Calculated properties

Crystal & Space group & Case & experimental value & Theory & Remark & Result \\
\hline
As$_4$Se$_3$ (tetraarsenic triselenide) & No. 166 & - & - & r2SCAN+rVV10 & - & surface energy of the most stable facet and termination 0.21 J/m2 \\
HfNb6Mo2 & C2/m & temperature: 1600 & - & PET-MAD, by classical dynamics at 300 K & - & α$_L$(300 K) from MD with a universal MLIP 5.5 ppm/°C \\
MnSn$_2$ (manganese distannide) & No. 140 & - & ordered moment 2.33 μB (for Mn) & r2SCAN meta-GGA & - & highest magnetic moment on any atom 3.60 μB; spontaneous magnetization 0.00 T; absolute spin polarisation at the Fermi level 0.00 %; energetic preference for ferromagnetism over the lowest-lying alternative ordering -74 meV per magnetic atom \\
FeSiZr & No. 62 & (201) surface plane & - & r2SCAN meta-GGA & - & E$_{surf}$ 2.52 J/m2 \\
AgCuGeTe3 & P21/m & (101) surface & - & the study of adsorption in HSE06+D4 (starting from r2SCAN+rVV10's structures) & - & H adsorption energy (HSE06+D4) 0.17 eV; adsorption energy E$_{ads}$ of CO calculated using HSE06 with the D4 dispersion correction -0.25 eV; E$_{ads}$(H) − E$_{ads}$(CO) (HSE06+D4) 0.42 eV \\
wurtzite indium monophosphide & No. 186 & - & InP (P63mc): band gap 1.42 eV (nanostructure, 300 K, photoluminescence) & r2SCAN+rVV10 & - & theoretical bandgap energy 1.12 eV \\
ZrZnGa2 & P4/mmm & (211) surface & - & r2SCAN meta-GGA & - & E$_{surf}$ 1.45 J/m2 \\
Au$_8$Br$_7$CoCs$_8$I$_{16}$ & No. 1 & - & - & HSE06 hybrid DFT & - & theoretical bandgap energy 0.29 eV \\
B$_4$Nb$_2$Ti & No. 71 & - & - & r2SCAN meta-GGA & - & magnetization M 0.00 Bohr magnetons per atom \\
Sr8V6O19 & C2/m & (010) surface & - & r2SCAN meta-GGA & - & E$_{surf}$ 0.73 J/m2 \\
FeLi$_4$NbO$_{12}$W$_2$ & No. 1 & (110) surface plane & - & r2SCAN+U & - & adsorption energy of H$_2$O at a cation site -1.37 eV; adsorption energy of CO at a cation site -0.50 eV; CO adsorption energy minus H$_2$O adsorption energy on a metal/metalloid cation 0.88 eV \\
Rh2S3 & Pbcn & - & volume 15.54 Å³/atom (diffraction) & r2SCAN meta-GGA & - & volume per atom 15.8 Å3/atom \\
SbSe$_{15}$V$_{16}$ & No. 8 & - & - & r2SCAN meta-GGA & - & highest magnetic moment on any atom 2.38 μB; spontaneous magnetization 0.00 T; absolute spin polarisation at the Fermi level 0.00 %; energetic preference for ferromagnetism over the lowest-lying alternative ordering -199.5 meV per magnetic atom \\
GdMg2Cu9 & P63/mmc & - & - & r2SCAN meta-GGA & - & theoretical bandgap energy 0.00 eV \\
AuSc$_2$ & No. 62 & (102) surface plane & - & DFT (PBEsol) & - & E$_{surf}$ 1.51 J/m2 \\
AuBeTa & No. 62 & - & - & r2SCAN meta-GGA & - & volume per atom 14.1 Å3/atom \\
Ba$_3$Ho$_2$O$_6$ & No. 139 & - & - & DD-RSH-CAM & 4f levels left out & theoretical energy by which the lowest direct gap exceeds the band gap with the DD-RSH-CAM functional 0.00 eV \\
Co$_2$PtTe$_6$ & No. 162 & (0001) surface plane, no spin & - & r2SCAN+rVV10 & - & E$_{surf}$ 0.34 J/m2 \\
Ba6Si2O & P21/c & O vacancy & - & the study of a defect in DD-RSH-CAM (with r2SCAN's lattice and size correction) & - & depth of the deepest O vacancy level from the nearest band edge (DD-RSH-CAM) 0.07 eV; donor ionisation energy E$_C$ − E$_D$ calculated with DD-RSH-CAM 0.07 eV \\
Al$_2$Ba$_2$Mg$_{15}$ & No. 12 & (22$\bar{1}$) surface plane & - & r2SCAN+rVV10 & - & E$_{surf}$ 0.85 J/m2 \\
La3InTe6 & Pnnm & - & - & r2SCAN meta-GGA & - & compression modulus 48 GPa \\
CoCuLi$_2$O$_4$ & No. 10 & - & - & r2SCAN meta-GGA & - & shear modulus G 88 GPa; Young's modulus of elasticity 221 GPa \\
wurtzite cadmium(II) telluride & No. 186 & B in an interstitial position (B$_{\mathrm{i}}$) & - & r2SCAN+rVV10 & with the framework broken & binding energy of a single interstitial B atom -3.92 eV \\
As$_2$K$_2$Pd & No. 63 & (110) surface plane & - & r2SCAN+rVV10 & - & E$_{surf}$ 0.36 J/m2 \\